When SrRuFeGe₂ (strontium ruthenium iron germanide) (F222) is calculated with HSE06 hybrid DFT, the total magnetic moment per atom is 0.54 μB/atom.
When cubic perovskite SrFeO3 (Pm-3m) is calculated with vdW-DF, the total magnetic moment per atom is 0.71 μB/atom. As measured, it has a saturation moment per atom of 0.7 μB (in a saturating field, 4 K, pulsed-field magnetization along [111]).
We ran HISS on Ni<sub>2</sub>Ag<sub>3</sub> (R-3m, no. 166) (remark: doubtful) and found that its total magnetic moment per atom is 0.43 μB/atom.
When HfMn<sub>2</sub>S<sub>6</sub> (P-3m1, no. 164) is calculated with DFT-LDA, the total magnetic moment per atom is 0.65 μB/atom.
We ran HSE06 hybrid DFT on Fe<sub>4</sub>Ni<sub>5</sub> (I4/mmm, no. 139) (remark: doubtful: it relaxed to a cell whose proportions differ from the given one's by over 8%) and found that its total magnetic moment per atom is 1.92 μB/atom.
When alpha-bismuth ferrite (-1% biaxial strain in the (0001) plane) is calculated with PBEsol0, the total magnetic moment per atom is 0.00 μB/atom. When BiFeO3 (perovskite) is measured, the saturation moment per atom is 0.01 μB (in a saturating field, 5 K, weak ferromagnetism of canted antiferromagnet, epitaxial film, SQUID magnetometry).
We ran r2SCAN meta-GGA on Eu<sub>2</sub>Cu<sub>2</sub>SiGe (P-6m2, no. 187) (on the lattice of Ca2Cu2SiGe) (remark: doubtful: it relaxed to a cell whose proportions differ from the given one's by over 8%) and found that its total magnetic moment per atom is 2.22 μB/atom.
When Mo<sub>3</sub>Co (Pm-3n, no. 223) is calculated with LDA (VWN) (remark: doubtful), the total magnetic moment per atom is 0.26 μB/atom.